compound; space group; case; functional; remark; result; measured
Zr2AlSi2; Immm; -; MACE-MPA-0 (machine-learned potential); -; "Hill shear modulus 85.17 GPa; Young's modulus E in the Hill approximation 211.1 GPa; Poisson's ratio from the Hill-averaged bulk and shear moduli 0.239; polycrystalline longitudinal sound velocity 6.913 km/s; isotropic aggregate V_S 4.047 km/s; elastic Debye temperature θ_D 520.0 K"; -
Hg2Zn3CdSe6; P1; -; r2SCAN; -; volume 25.8 Å3/atom; -
V2Al; Cmcm; at 9 GPa; r2SCAN+D3(BJ)-ATM; -; volume 13.0 Å3/atom; -
TiMoVCrC2; P4mm; -; MACE-MPA-0 (machine-learned potential); -; bulk modulus B 262 GPa; -
V2B3; Cmcm; (001) in-plane biaxial strain of +1%; MACE-MPA-0 (machine-learned potential); -; "energy relative to the unstrained structure 3.769 meV per atom; mean in-plane normal stress in the tension-positive convention 7.063 GPa"; -
YRh3Ga2; P6/mmm; -; r2SCAN+SOC; doubtful; D(E) averaged from about 0.2 eV below to about 0.2 eV above E_F 0.551 states/eV per atom; -
HfRuCoAl; F-43m; -; PET-OMat-S (machine-learned potential); -; enthalpy of formation -0.68 eV atom⁻¹; -
CrNi3S4; P-43m; -; r2SCAN; -; enthalpy of formation -0.59 eV atom⁻¹; -
Pb6SnTe7; R-3m; -; r2SCAN; doubtful; hole effective mass m_h* harmonically averaged over directions 0.133 mₑ; -
delafossite copper(I) aluminate; R-3m; -1% [0001] uniaxial strain; MS-PBEl; -; volume 10.1 Å3/atom; unstrained CuAlO2 (R-3m): volume = 10.04 Å³/atom (diffraction)
ordered AlTlTe0.5Se1.5; P3m1; -; optPBE-vdW; -; volume 26.2 Å3/atom; -
TiPt5P; P4/mmm; -; PBEsol; -; "D(E) averaged from about 0.2 eV below to about 0.2 eV above E_F 0.610 states/eV per atom; Hill shear modulus 74.53 GPa; Young's modulus E in the Hill approximation 203.3 GPa; c11 329.2 GPa; c12 234.2 GPa; c13 189.2 GPa"; -
Y3LiAl3Ge2; P-62m; -; PET-MAD-S 1.6 (machine-learned potential); -; bulk modulus B 69 GPa; -
TiPd2; Immm; -; LDA; doubtful: it includes the strain energy of another functional's geometry; enthalpy of formation -0.65 eV atom⁻¹; -
IrBiP; P21/c; -; r2SCAN; -; largest normal-mode wavenumber at the simulation cell's Brillouin-zone center 454.0 cm⁻¹; -
Cd3As2O8; P-1; -; PBEsol; -; bulk modulus B 58 GPa; -